Calculated properties

We ran PET-OMat-S (machine-learned potential) on hexagonal CrMnNi2As2 in P-62m, no. 189 (+1% (0001) biaxial strain) and found that its strain energy per atom is 1.080 meV per atom and its average in-plane stress (tensile positive) is 1.115 GPa.

When monoclinic SnCuO2 in Pm, no. 6 is calculated with PBE+D3(BJ), the volume per atom is 14 Å3/atom.

We ran WC on Pb3La3TlGa2 in P3 and found that its electronic density of states near the Fermi level (within about 0.2 eV) is 0.668 states/eV per atom.

We ran GGA-PBE on monoclinic TiSi2O6 in C2, no. 5 ((001)-plane biaxial strain: -3%, cell clamped out of plane) (remark: doubtful) and found that its average electron effective mass is 7.12 m₀.

We ran PET-OMat-S (machine-learned potential) on Rb2TaCl6 in Fm-3m and found that its volume per atom is 30 Å3/atom.

We ran GGA-PBEsol on cubic VNiSi in F-43m, no. 216 and found that its magnetization M is 0.3 Bohr magnetons per atom.

When hexagonal Ge2Sb2Te5 in P-3m1, no. 164 ((0001)-plane biaxial strain: -2.4%, cell clamped out of plane) is calculated with HSE06@PBE, the calculated minimum direct energy gap is 0.458 eV. As measured, unstrained Ge2Sb2Te5 (hexagonal, P-3m1) has an optical gap of 0.5 eV.

When TiPdSi2 in Pmc21 (+1% biaxial strain in the (100) plane, other dimensions held) is calculated with RPBE, the electronic density of states near the Fermi level (within about 0.2 eV) is 0.427 states/eV per atom.

We ran PET-MAD-S 1.6 (machine-learned potential) on tetragonal CsTlIBr in P4/mmm, no. 123 and found that its bulk modulus K is 13 GPa.

When orthorhombic Si7C3Ge4 in Imm2, no. 44 (under an applied pressure of 10 GPa) is calculated with GFN1-xTB (tight binding), the volume per atom is 16 Å3/atom.

We ran MACE-MPA-0 (machine-learned potential) on tetragonal Ca2HfZrO6 in P4/mmm, no. 123 and found that its lowest q = 0 optical phonon frequency ν_opt (minus sign if imaginary) is -158.5 cm^-1.

When Hf3TiC4 in Cmmm is calculated with MACE-MPA-0 (machine-learned potential), the lowest q = 0 optical phonon frequency ν_opt (minus sign if imaginary) is 127.6 cm^-1.

We ran GGA-PBE on monoclinic CoNi3Si8 in C2/m, no. 12 ([010] axis strained by +1.5%, remaining dimensions unchanged) and found that its electronic density of states near the Fermi level (within about 0.4 eV) is 0.201 states/eV per atom.

We ran AM05 on cubic TaMo3 in Pm-3n, no. 223 and found that its electronic density of states near the Fermi level (within about 0.2 eV) is 0.758 states/eV per atom.

We ran GGA-PBEsol on hexagonal Ni7Si4 in P-6m2, no. 187 (+3% (0001) biaxial strain) and found that its unit-cell parameter a is 3.936 Å, its lattice constant c is 9.546 Å, its calculated density is 6.782 g/cm3, its average distance from each atom to its closest neighbor is 2.312 Å, its shortest Ni–X distance (X in the first shell) is 2.273 Å and its distance from nickel to the furthest atom in its first coordination sphere is 2.596 Å.

When trigonal TiReS3Se in P3m1, no. 156 (-1% (0001) biaxial strain) is calculated with PBE+D3(BJ) (remark: doubtful), the electronic density of states near the Fermi level (within about 0.4 eV) is 0.571 states/eV per atom and the spin polarization near the Fermi level is 11.53 %.

We ran GGA-PBEsol on tetragonal TaNbRu6 in P4/mmm, no. 123 (-0.75% (100) biaxial strain) and found that its calculated band-gap energy is 0.0 eV.

When L12 Fe3Pd in Pm-3m is calculated with DFT-LDA (remark: doubtful), the volume per atom is 11 Å3/atom. In experiments on it, the volume is 13.91 Å³/atom (diffraction).

When GeC3O8 in C2 (+4.5% biaxial strain in the (001) plane, other dimensions held) is calculated with GLLB-SC, the calculated band-gap energy is 6.9 eV.

We ran r2SCAN meta-GGA on Nb2S3Se in P-6m2 (P-6m2 order with 15% unlike pairs) (remark: doubtful) and found that its electronic density of states near the Fermi level (within about 0.4 eV) is 0.676 states/eV per atom.

When a freestanding sheet of YSnSbS4 is calculated with AM05 (remark: doubtful), the ionization potential (IP) is 5.7 eV.

We ran GGA-PBE on rock-salt RbBr in Fm-3m, no. 225 and found that its ε_s is 6. In experiments on RbBr (Fm-3m), the static permittivity is 5 (at 2 MHz).

We ran GGA-PBE on Ba3ZrHf2O9 in Cmmm and found that its average electron effective mass is 0.51 m₀.

When rutile GeO2 in P42/mnm (at 5 GPa) is calculated with GGA-PBEsol, the shear modulus (VRH average) is 137.6 GPa, the Young's modulus (Voigt–Reuss–Hill average) is 350.2 GPa, the elastic stiffness c11 is 323.2 GPa, the elastic stiffness c12 is 208.3 GPa and the elastic stiffness c13 is 185.1 GPa. In experiments on GeO2 (P42/mnm) at ambient pressure, the C12 is 188.2 GPa (single crystal, ultrasonics). In experiments on GeO2 (rutile structure, P42/mnm) at ambient pressure, the C11 is 337.2 GPa (298 K) and the C13 is 187.4 GPa (298 K). In experiments on GeO2 (tetragonal, P42/mnm) at ambient pressure, the shear modulus is 150 GPa (isotropic average) and the Young's modulus is 378 GPa (isotropic average).

When monoclinic MgZnSn2O6 in Pm, no. 6 ([010] axis strained by +1.5%, remaining dimensions unchanged) is calculated with GGA-PBEsol, the average electron effective mass is 0.14 m₀.

We ran GGA-PBE on Zn2Si2C3 in R3m and found that its volume per atom is 11 Å3/atom.

When monoclinic In2GeSnO7 in Cm, no. 8 is calculated with MACE-MPA-0+D3(BJ) (machine-learned potential) (remark: without LO-TO splitting), the highest phonon wavenumber at q = 0 (without LO–TO splitting) is 856 cm^-1.

When hexagonal GeS in P6_3/mmc, no. 194 is calculated with r2SCAN meta-GGA (remark: doubtful: it includes the strain energy of another functional's geometry), the energy relative to the rock-salt phase is 99.74 meV per atom.

When orthorhombic Ag in Cmcm, no. 63 is calculated with EAM (force field), the total energy with respect to the face-centered cubic phase is 130.3 meV per atom.

When HfTaNbC3 in P3m1 (on the lattice of VTaNbC3) is calculated with GGA-PBE, the calculated band-gap energy is 0.0 eV.

When tetragonal AlH2F in P4/mmm, no. 123 is calculated with GGA-PBEsol, the lowest q = 0 optical phonon frequency ν_opt (minus sign if imaginary) is 220.8 cm^-1.

We ran DFT-LDA on rhombohedral ScIn2GaO6 in R3, no. 146 and found that its formation energy from the elements is -2.4 eV per atom.